MnGa2Se4 (I-4): calculated and measured properties

Volume
- calculated, N12: 24.42 Å³/atom
- calculated, LDA: 23.25 Å³/atom
- calculated, MACE-MPA-0 (machine-learned potential): 25.76 Å³/atom
- calculated, r2SCAN+rVV10: 24.63 Å³/atom
- calculated, GGA-PBE: 25.74 Å³/atom
- calculated, GGA-PBEsol: 24.1 Å³/atom
- calculated, r²SCAN: 25.18 Å³/atom
- calculated, TPSS: 25.4 Å³/atom
- calculated, HSE06: 25.59 Å³/atom
- calculated, B3LYP: 26.98 Å³/atom
- calculated, vdW-DF2: 27.62 Å³/atom
- calculated, PET-OMat-S (machine-learned potential): 25.8 Å³/atom
- measured: 24.76 Å³/atom (diffraction)